DFT results

Task: estimate the r²SCAN result for Os2ZrSi [Fm-3m].
Answer: formation energy -0.45 eV/atom

Q: What does r2SCAN+U give for Li2FeAlO4 [C222_1]?
A: The lead of parallel spins over the best other order is -5 meV per magnetic atom.

Task: estimate the the Hubbard-I limit (on PBEsol, with multiplets scaled to measurement) result for Rb2Eu2OTe2 [I4/mmm].
Answer: f ion's valence in the Hubbard-I limit 2

Q: What does PBE give for Lu2Y2Pu [R-3m]?
A: The net magnetic moment is 0.00 μB/atom.

Q: What does r²SCAN give for Tl4Ca3Mn2S7 [P-3m1]?
A: The volume is 24.8 Å³/atom.

Task: estimate the r²SCAN result for VFeCoBe [F-43m].
Answer: calculated least direct gap 0.25 eV

Q: What does r²SCAN give for K2CuNbS4 [Fddd]?
A: The density is 2.84 g/cm³, the energy above competing phases is -4 meV/atom and the cohesive energy is 4.21 eV/atom.

Task: estimate the PBE result for DyAgSb2 [P4/nmm].
Answer: volume 24.6 Å³/atom
When DyAgSb2 (P4/nmm) is measured, the volume is 23.78 Å³/atom (diffraction).

Task: estimate the a test of r2SCAN+U's magnetic order (no splitting calculated) result for NiFeIO6 [P4_2nm].
Answer: mean altermagnetic splitting in HSE06 0.000 eV

Q: What does PBE give for Tb2CuAuZn2 [Pmc2_1]?
A: The shear modulus is 18.6 GPa and the Young's modulus is 52 GPa.

Q: What does r²SCAN give for MgTiH4 [P4/mmm]?
A: The net magnetic moment is 0.00 μB/atom.

Q: What does r²SCAN give for CdAl2GeN4 [Pc]?
A: The net magnetic moment is 0.00 μB/atom.

Q: What does HSE06 with spin-orbit coupling give for RbKAu2Te2 [Pmma]?
A: The calculated band gap is 1.27 eV.

Q: What does PBE give for Ca2Ni5B2 [R-3m]?
A: The volume is 12.8 Å³/atom.

Task: estimate the r2SCAN+U result for Mn3Fe2SiO8 [P3m1].
Answer: density 4.52 g/cm³

Q: What does HSE06 give for CaPbTe2 [P4/mmm]?
A: The calculated band gap is 1.39 eV.